Formula & Space group & Case & Method & Remark & Result & experiment \\
\hline
Sc4STe5 & C2/m & - & HSE06 & - & formation energy -1.47 eV/atom & - \\
SnTe2 & Pa-3 & +1.5% biaxial strain in the (111) plane & r²SCAN & - & volume 36.8 Å3/atom & - \\
TaV$_5$ & P$\bar{6}$2m & - & LDA (VWN) & - & density of electronic states g(E) within roughly 0.2 eV on either side of the Fermi level 1.639 states/eV per atom & - \\
CoNi$_7$ & R$\bar{3}$m & - & PBEsol & - & softest optical mode frequency at q = 0 (negative if unstable) 104.5 1/cm & - \\
CoPd$_2$Zr & P4/mmm & - & PBEsol & - & total magnetic moment per atom 0.18 μB/atom & - \\
Al$_6$CuAgCo$_2$ & P3m1 & at 12 GPa & PBEsol & - & volume 13.5 Å3/atom & - \\
AlPtTa$_6$ & Pm$\bar{3}$ & in the unit cell of V$_6$PtAl & HSE06 & - & density of electronic states g(E) within roughly 0.2 eV on either side of the Fermi level 0.690 states/eV per atom & - \\
CdAu$_2$GeS$_3$Te & Cm & - & PBEsol & - & calculated bandgap energy 0.00 eV & - \\
L10 NiFe & P4/mmm & - & PBEsol & - & total magnetic moment per atom 1.57 μB/atom & NiFe (alloy, Fm-3m): saturation moment per atom 1.64 μB (magnetic induction) \\
CHN$_5$O$_3$ & Cc & -2.4% [001] uniaxial strain & r2SCAN+D3(BJ) & - & calculated E$_g$ (direct) 3.515 eV & - \\
SnTa$_3$ & Pm$\bar{3}$n & at 4 GPa & LAK & - & density of electronic states g(E) within roughly 0.2 eV on either side of the Fermi level 0.983 states/eV per atom & - \\
PdSrSb & P6$_3$/mmc & - & r²SCAN & - & formation energy -1.01 eV/atom & - \\
MnFe3Pd3Ni & Pmm2 & - & SevenNet-0 (machine-learned potential) & - & volume 13.2 Å3/atom & - \\
Ti$_2$PbBaO$_6$ & Amm2 & - & r²SCAN & - & distance from oxygen to the furthest atom in its first coordination sphere 1.998 Å & - \\
Ag$_3$Rb$_2$FrSb$_2$ & R$\bar{3}$m & - & PET-MAD-S 1.6 (machine-learned potential) & - & formation energy -0.41 eV/atom & - \\
OsCl$_4$ & Cmmm & +2% (001) biaxial strain, out-of-plane dimension fixed & PET-OMat-S+D3(BJ) (machine-learned potential) & - & E$_{strain}$ 0.734 meV atom⁻¹; avg. in-plane stress (+ = tension) 0.314 GPa & - \\
C24H56BiI9N4 & P-1 & -1.5% uniaxial strain along [010] & r²SCAN & doubtful: the cell isn't fully relaxed & effective mass of electrons 6.69 m_0 & - \\
SnMgP$_2$O$_8$ & C2/m & +1% (010) biaxial strain, out-of-plane dimension fixed & HSE06+BSE & - & binding energy of the first direct exciton 0.724 eV; index of refraction at 589 nm (excitons included) 1.786 & - \\
Al$_3$Ru$_2$ & I4/mmm & -0.75% [100] uniaxial strain & r²SCAN & - & calculated bandgap energy 0.00 eV & - \\
C$_5$H$_{10}$N$_2$Te$_2$ & C2/c & - & rVV10 & doubtful & effective mass of electrons 2.93 m_0 & - \\
InFe$_7$N$_2$ & Fm$\bar{3}$m & +1.5% isotropic strain within the (001) plane & MS-PBEl & doubtful & total magnetic moment per atom 1.63 μB/atom & - \\
Al$_6$Fe$_5$Mn & P4/mmm & applied [110]–[001] shear of +2.25% & LAK & - & density of electronic states g(E) within roughly 0.4 eV on either side of the Fermi level 0.718 states/eV per atom; spin polarization near the Fermi level -55.41 %; maximum spin magnetic moment on a single atom 3.194 Bohr magnetons & - \\
InGa2AlSb4 & P-42m & - & SOGGA11 & - & formation energy -0.02 eV/atom & - \\
Heusler AlRu$_2$Nb & - & - & MS1 & - & formation energy -0.77 eV/atom & - \\
TiSnSe2Te2 & P2/m & - & rVV10 & without LO-TO splitting & top zone-centre optical mode 243 1/cm & - \\
Y2Ga4AlBN8 & Amm2 & - & PBEsol & - & volume 11.4 Å3/atom & - \\
ScInTe3 & Cmc21 & -4.5% uniaxial strain along [100] & TASK & - & calculated bandgap energy 0.83 eV & - \\
InAsS$_2$ & C2/m & - & r²SCAN & - & effective mass of electrons 0.29 m_0 & - \\
Ag$_5$Zr & P4/mmm & - & WC & doubtful: it includes the strain energy of another functional's geometry & formation energy -0.02 eV/atom & - \\
Pt3SSe5 & P31m & +0.5% uniaxial strain along [11-20] & r2SCAN+D3(BJ) & - & volume 20.6 Å3/atom & - \\
C$_4$H$_{12}$CuN$_2$O$_4$ & P2$_1$/c & at 0.5 GPa & rVV10 & doubtful: two programs disagree under rVV10 & harmonic mean of the directional hole effective masses 5.274 m_0 & - \\
Al$_2$In$_2$STe$_3$ & P3m1 & +1% isotropic strain within the (0001) plane & r2SCAN+D3(BJ) & - & calculated bandgap energy 0.71 eV & - \\